DFT results

crystal & space group & system & expt. & theory & remark & result \\
\hline
Y$_4$SbAsSe$_2$ & P2/m & tungsten on the antimony site, 1/4 substitution & - & GGA-PBEsol & - & substitution energy 6.14 eV \\
NbW$_2$Mo & - & (010)-oriented film, ~9 Å thick, indexed on the ordered crystal's axes, outermost Mo replaced by Co & - & HSE & - & work function 4.39 eV \\
Zr2AgIn & P4/mmm & Pd substituting for Ag, 1 in 8 & - & r²SCAN & - & lattice constant a 3.139 Å; lattice constant c 8.406 Å; mean distance from the doped site to its 12 nearest neighbours 3.023 Å; change in volume per atom -0.531 % \\
B-Ta2O5 & C2/c & Ir substituting for Ta, 12.5% Ir & undoped Ta2O5 (Amm2): band gap 4.0 eV (powder, diffuse reflectance) & mBEEF & - & theoretical widest gap near the Fermi level 1.567 eV; theoretical gap between filled and empty levels 0.263 eV \\
1T-HfTe$_2$ & P$\bar{3}$m1 & 2D sheet, 1-layer-thick film & - & r2SCAN+D3(BJ) & - & density of states within about 0.2 eV of the Fermi level 0.185 states/eV per atom \\
Ni$_6$Cu$_4$Sn$_3$Bi & Cm & antimony on the tin site (8-fold site), 1/9 substitution & - & vdW-DF2 & doubtful: it includes the strain energy of another functional's geometry & substitution energy -0.41 eV \\
Co$_4$Ni$_5$(100) surface & I4/mmm & 11.0 Å thick layer & - & r²SCAN & - & density of states within about 0.2 eV of the Fermi level 0.947 states/eV per atom; spin polarisation near the Fermi level -71.72 %; largest spin moment on one atom 2.123 μB \\
Ca$_3$SeC$_3$ & P$\bar{6}$m2 & - & - & rSCAN & - & volume 19.0 Å³ per atom \\
ZrTe$_5$ & Cmcm & - & - & rev-vdW-DF2 & - & theoretical gap between filled and empty levels 0.000 eV \\
CuGa$_2$Te$_4$ & P$\bar{4}$2m & - & - & r²SCAN & - & lattice constant a 5.768 Å; lattice constant c 6.209 Å; density 5.735 g/cm³; mean distance to the nearest neighbour 2.591 Å; mean distance from Ga to its 4 nearest neighbours 2.630 Å \\
hexagonal Pd$_2$Ge & P$\bar{6}$2m & silver on the palladium site (11-fold site), Ag doping level: 16.7% & - & HSE & - & density of states within about 0.4 eV of the Fermi level 0.153 states/eV per atom \\
Hf$_2$Nb$_2$VC$_5$ & R$\bar{3}$m & tantalum on the niobium site, 1/8 substitution & - & GGA-PBEsol & doubtful: the cell isn't fully relaxed & density of states within about 0.4 eV of the Fermi level 0.317 states/eV per atom \\
cubic Ca2Sn & Fm-3m & Si substituting for Sn, 1 in 8 & undoped Ca2Sn (PbCl2 type, Pnma): band gap 0.9 eV & GW (G0W0 from HSE06) & - & theoretical widest gap near the Fermi level 0.975 eV; theoretical gap between filled and empty levels 0.975 eV \\
BaMnRuP2 & I-4m2 & (100) surface, 3.9 Å film & - & rMS-RPBEl & doubtful: it includes the strain energy of another functional's geometry & surface energy 1.08 J/m² \\
RuPd$_3$Si$_4$ & Pm & - & - & r²SCAN & - & density of states within about 0.4 eV of the Fermi level 0.267 states/eV per atom \\
diamond-cubic Ge & Fd$\bar{3}$m & substitutional palladium dopant, 1/54 substitution & - & r2SCAN+rVV10 & - & theoretical gap between filled and empty levels 0.000 eV \\